Calculated properties

At2Hg in P4_2/nmc; HSE06+D3; cell volume per atom: 44 Å3/atom
Rb4GaBr5 in I4; r2SCAN0; cell volume per atom: 40 Å3/atom
Be3SeTe3Zn in Pm, +1% biaxial strain in the (100) plane; DFT (r2SCAN); cell volume per atom: 23 Å3/atom
fcc platinum, -0.5% biaxial strain in the (110) plane; GFN1-xTB (tight binding); cell volume per atom: 17 Å3/atom; vs observed: unstrained Pt (Fm-3m): volume = 15.09 Å³/atom (diffraction)
LaNaO4V in P4/nmm, -0.75% uniaxial strain along [001]; DFT (r2SCAN) (remark: not the ground state); cell volume per atom: 13 Å3/atom
Ga2PSb in R3m; MACE-MPA-0 (machine-learned potential); cell volume per atom: 25 Å3/atom
AlAs2Ga3InSb3 in Cm, at 6 GPa; PET-MAD-S 1.6 (machine-learned potential); cell volume per atom: 25 Å3/atom
CuGaN2Ti4 in P-6m2; PET-OMat-S (machine-learned potential); cell volume per atom: 13 Å3/atom
Ge4S3Se in I4/mmm; DFT (r2SCAN); cell volume per atom: 20 Å3/atom
GeSiTa2 in Amm2; DFT (r2SCAN); cell volume per atom: 16 Å3/atom
AgBaMg in P4/nmm; WC; cell volume per atom: 30 Å3/atom
AgCu2Ti in I-4m2; r2SCAN+SOC; cell volume per atom: 14 Å3/atom